First-principles data

- Ba₄TeSI₂ (P2/m, No. 10): r²SCAN+SOC calculated band gap 0.0 eV
- yttrium palladium phosphide YPdP (P6₃/mmc, No. 194), (0001)-plane biaxial strain: +3%: r2SCAN meta-GGA calculated band gap 0.0 eV
- strontium arsenide (P-3m1, No. 164), using the Sr₃P₂ cell parameters: AM05 calculated band gap 0.4 eV
- ordered AlP₀.₅As₀.₂₅Sb₀.₂₅ (Amm2, No. 38), (001)-plane biaxial strain: +1.5%: HSE06 hybrid DFT calculated band gap 1.3 eV
- cobalt distannide (Fm-3m, No. 225): HSE06 hybrid DFT calculated band gap 0.0 eV
- ordered Mo₀.₂₅W₀.₇₅O₃ (Pm, No. 6), (001) biaxial strain, ε_∥ = +1.6%, ε_⊥ = 0: HSE06 hybrid DFT (remark: doubtful: two programs disagree under PBEsol) calculated band gap 2.4 eV
- HgZn3Se4 (R3m): HSE06 hybrid DFT calculated band gap 1.2 eV
- InGa₂NSb₂ (Imm2, No. 44): mBEEF calculated band gap 0.0 eV
- anti-CdCl2-type diyttrium carbide: r2SCAN meta-GGA calculated band gap 0.0 eV [lab value: band gap = 0 eV (metallic, no gap)]
- NbAlN2 (P3m1): HISS+SOC calculated band gap 0.0 eV
- barium titanium oxide Ba₃Ti₂O₇ (Fmm2, No. 42): HSE06 hybrid DFT calculated band gap 3.9 eV
- Ca₃SbBrCl₂ (P4/mmm, No. 123): GGA-PBEsol calculated band gap 1.5 eV
- Ti-Co compound Ti₂Co (I4/mmm, No. 139), external pressure of 4 GPa: HSE06 hybrid DFT calculated band gap 0.0 eV [lab value: Ti2Co (Fd-3m) at ambient pressure: band gap = 0 eV (a metal, no gap)]
- RuAl7 (Fmmm): r2SCAN meta-GGA calculated band gap 0.0 eV
- YAgS2 (P-421m), on the lattice of YAgSe2: HSE06 hybrid DFT calculated band gap 2.2 eV
- lanthanum iron silicide LaFeSi₂ (C2/m, No. 12): MS0 calculated band gap 0.0 eV